[SevenNet-0 (machine-learned potential)] GaSc3N4 in #123: single-crystal elastic constant C44 = 122.9 GPa, νH = 0.267, isotropic aggregate VP = 8.945 km s⁻¹, transverse acoustic velocity vT in polycrystalline form = 5.046 km s⁻¹, elastic Debye temperature θD = 750.5 K
[GGA-PBE] AlNi2W in #225: single-crystal elastic constant C44 = 106.2 GPa, νH = 0.396
[PET-OMAD-S (machine-learned potential)] ZnCdS2 in #115, at the lattice parameters of CdZnSe2: single-crystal elastic constant C44 = 31.63 GPa, νH = 0.206, isotropic aggregate VP = 4.122 km s⁻¹, transverse acoustic velocity vT in polycrystalline form = 2.507 km s⁻¹, elastic Debye temperature θD = 281.6 K
[SevenNet-0 (machine-learned potential)] TiZrHf2N4 in #160: single-crystal elastic constant C44 = 137.6 GPa, νH = 0.333, isotropic aggregate VP = 6.346 km s⁻¹, transverse acoustic velocity vT in polycrystalline form = 3.175 km s⁻¹, elastic Debye temperature θD = 472.3 K
[PET-OMAD-S+D3(BJ) (machine-learned potential)] SnMgN2 in #122: single-crystal elastic constant C44 = 89.89 GPa, νH = 0.307, isotropic aggregate VP = 6.366 km s⁻¹, transverse acoustic velocity vT in polycrystalline form = 3.361 km s⁻¹, elastic Debye temperature θD = 468.1 K
[LDA] rock-salt HfN: single-crystal elastic constant C44 = 130.4 GPa, νH = 0.256, isotropic aggregate VP = 6.200 km s⁻¹, transverse acoustic velocity vT in polycrystalline form = 3.550 km s⁻¹, elastic Debye temperature θD = 525.6 K [experimental value: C44 150 GPa (295 K, neutron scattering), Poisson's ratio 0.25 (cubic), Debye temperature 291 K (NaCl type, 298 K, diffraction, X-ray Debye-Waller factors)]
[EAM (force field)] fct PtFe: single-crystal elastic constant C44 = 87.60 GPa, νH = 0.375, isotropic aggregate VP = 4.240 km s⁻¹, transverse acoustic velocity vT in polycrystalline form = 1.895 km s⁻¹, elastic Debye temperature θD = 271.8 K [experimental value: PtFe (L1_0, P4/mmm): Debye temperature 340 K (correlated Debye model)]
[PET-OMat-S (machine-learned potential)] Ge3Si3N8 in #146: single-crystal elastic constant C44 = 108.6 GPa, νH = 0.264, empirically predicted hardness HV = 18.41 GPa, isotropic aggregate VP = 9.082 km s⁻¹, transverse acoustic velocity vT in polycrystalline form = 5.146 km s⁻¹, elastic Debye temperature θD = 773.8 K
[PET-OMat-S (machine-learned potential)] SnCo2GdGe in #107: single-crystal elastic constant C44 = 60.11 GPa
[r²SCAN] rock-salt CdTe in Fm-3m: single-crystal elastic constant C44 = 19.35 GPa, νH = 0.317, isotropic aggregate VP = 3.427 km s⁻¹, transverse acoustic velocity vT in polycrystalline form = 1.773 km s⁻¹, elastic Debye temperature θD = 194.3 K [experimental value: CdTe (F-43m): Debye temperature 158 K; CdTe (zincblende, F-43m): Poisson's ratio 0.41, longitudinal speed of sound 3.4 km/s (300 K), transverse speed of sound 1.7 km/s (300 K)]
[MACE-MPA-0 (machine-learned potential)] In3Pd8Sb in #187: single-crystal elastic constant C44 = 12.29 GPa, νH = 0.415, isotropic aggregate VP = 3.776 km s⁻¹, transverse acoustic velocity vT in polycrystalline form = 1.442 km s⁻¹, elastic Debye temperature θD = 188.1 K
[GGA-PBEsol] Cu3Au-type Ir3Nb: single-crystal elastic constant C44 = 270.4 GPa, νH = 0.236, isotropic aggregate VP = 5.837 km s⁻¹, transverse acoustic velocity vT in polycrystalline form = 3.432 km s⁻¹, elastic Debye temperature θD = 463.1 K
[GGA-PBEsol] cubic perovskite HfSnO3: single-crystal elastic constant C44 = 63.99 GPa, νH = 0.294, isotropic aggregate VP = 5.953 km s⁻¹, transverse acoustic velocity vT in polycrystalline form = 3.218 km s⁻¹, elastic Debye temperature θD = 445.4 K
[MACE-MPA-0 (machine-learned potential)] ZnCdGe2O6 in #146: single-crystal elastic constant C44 = 18.58 GPa, νH = 0.307, isotropic aggregate VP = 4.969 km s⁻¹, transverse acoustic velocity vT in polycrystalline form = 2.620 km s⁻¹, elastic Debye temperature θD = 390.4 K
[SevenNet-l3i5 (machine-learned potential)] Pb2SnZrO6 in P4/mmm: single-crystal elastic constant C44 = 64.63 GPa, νH = 0.288, isotropic aggregate VP = 5.477 km s⁻¹, transverse acoustic velocity vT in polycrystalline form = 2.991 km s⁻¹, elastic Debye temperature θD = 407.6 K
[LDA] Ge3S2Te in P-3m1: single-crystal elastic constant C44 = 74.86 GPa, νH = 0.193, isotropic aggregate VP = 5.037 km s⁻¹, transverse acoustic velocity vT in polycrystalline form = 3.106 km s⁻¹, elastic Debye temperature θD = 371.6 K
[optB88-vdW] Au in #225: single-crystal elastic constant C44 = 27.40 GPa [experimental value: C44 42 GPa (fcc)]
[PET-OMat-S (machine-learned potential)] Cr2Ti2ZrN5 in #160: single-crystal elastic constant C44 = 159.4 GPa
[SevenNet-0 (machine-learned potential)] γ-MoC: single-crystal elastic constant C44 = 149.9 GPa, νH = 0.329, isotropic aggregate VP = 7.914 km s⁻¹, transverse acoustic velocity vT in polycrystalline form = 3.994 km s⁻¹, elastic Debye temperature θD = 608.4 K [experimental value: MoC (hexagonal): Poisson's ratio 0.204; MoC (phase not stated): Debye temperature 620 K]
[MACE-MPA-0 (machine-learned potential)] TiNbN2 in #123, at the lattice parameters of HfTiN2: single-crystal elastic constant C44 = 58.36 GPa, νH = 0.320, isotropic aggregate VP = 7.266 km s⁻¹, transverse acoustic velocity vT in polycrystalline form = 3.741 km s⁻¹, elastic Debye temperature θD = 564.9 K
[PET-OMat-S (machine-learned potential)] MoHfCN in #160: single-crystal elastic constant C44 = 168.5 GPa, νH = 0.266, isotropic aggregate VP = 6.493 km s⁻¹, transverse acoustic velocity vT in polycrystalline form = 3.664 km s⁻¹, elastic Debye temperature θD = 543.1 K
[PET-OMat-S (machine-learned potential)] V3AlC2 in P63/mmc: single-crystal elastic constant C44 = 162.6 GPa, νH = 0.192, isotropic aggregate VP = 8.632 km s⁻¹, transverse acoustic velocity vT in polycrystalline form = 5.330 km s⁻¹, elastic Debye temperature θD = 785.2 K
[SevenNet-0 (machine-learned potential)] Al2ScTiO6 in #146: single-crystal elastic constant C44 = 81.66 GPa, νH = 0.310, isotropic aggregate VP = 8.509 km s⁻¹, transverse acoustic velocity vT in polycrystalline form = 4.466 km s⁻¹, elastic Debye temperature θD = 690.8 K
[PET-OMat-S (machine-learned potential)] SnCoAg in #139: single-crystal elastic constant C44 = 24.01 GPa, νH = 0.379
[PET-OMat-S (machine-learned potential)] CuIr in #187: single-crystal elastic constant C44 = 48.47 GPa, νH = 0.339, isotropic aggregate VP = 4.568 km s⁻¹, transverse acoustic velocity vT in polycrystalline form = 2.253 km s⁻¹, elastic Debye temperature θD = 316.3 K
[SevenNet-l3i5 (machine-learned potential)] InBSb2 in #160: single-crystal elastic constant C44 = 15.80 GPa, νH = 0.351, empirically predicted hardness HV = 2.174 GPa, isotropic aggregate VP = 3.302 km s⁻¹, transverse acoustic velocity vT in polycrystalline form = 1.582 km s⁻¹, elastic Debye temperature θD = 177.3 K
[MACE-MPA-0 (machine-learned potential)] HfGeO4 in #119: single-crystal elastic constant C44 = 55.31 GPa, νH = 0.334, isotropic aggregate VP = 6.033 km s⁻¹, transverse acoustic velocity vT in polycrystalline form = 3.012 km s⁻¹, elastic Debye temperature θD = 432.2 K
[PET-OMat-S (machine-learned potential)] AlNiCoNb in #99: single-crystal elastic constant C44 = 113.5 GPa, νH = 0.299, isotropic aggregate VP = 6.194 km s⁻¹, transverse acoustic velocity vT in polycrystalline form = 3.319 km s⁻¹, elastic Debye temperature θD = 468.8 K
[SevenNet-0 (machine-learned potential)] In2TeP in R-3m: single-crystal elastic constant C44 = 23.96 GPa, νH = 0.287, isotropic aggregate VP = 3.499 km s⁻¹, transverse acoustic velocity vT in polycrystalline form = 1.914 km s⁻¹, elastic Debye temperature θD = 214.5 K
[MACE-MPA-0 (machine-learned potential)] ZnPt2La in #194: single-crystal elastic constant C44 = 27.86 GPa, νH = 0.356, isotropic aggregate VP = 3.736 km s⁻¹, transverse acoustic velocity vT in polycrystalline form = 1.768 km s⁻¹, elastic Debye temperature θD = 220.7 K
[GGA-PBE] InCo4Fe2Sb in #166: single-crystal elastic constant C44 = 46.63 GPa, highest spin moment of any atom = 2.946 μ_B
[SevenNet-0 (machine-learned potential)] Sr3Ba3Rb2 in #160: single-crystal elastic constant C44 = 5.42 GPa